rock-salt plutonium monoantimonide, +1.5% equibiaxial strain in (001); LDA; total magnetic moment per atom: 2.5 μB/atom; vs measured: unstrained PuSb (Fm-3m): saturation moment per atom = 0.34 μB (single crystal, 5 K, SQUID magnetization)
Y$_{5}$N [R$\bar{3}$m, No. 166]; HSE; cell volume per atom: 27 A^3/atom
GdScP$_{2}$ [R$\bar{3}$m, No. 166]; HSE (remark: doubtful: it includes the strain energy of another functional's geometry); enthalpy of formation: -1.7 eV per atom
PrRuSi [P4/nmm, No. 129]; HISS; density of states within about 0.2 eV of the Fermi energy: 0.506 states/eV per atom; spin polarization near the Fermi level: -27.59 %; maximum local spin moment: 2.103 μB; vs measured: ordered moment = 2.67 μB (for Pr, neutron diffraction)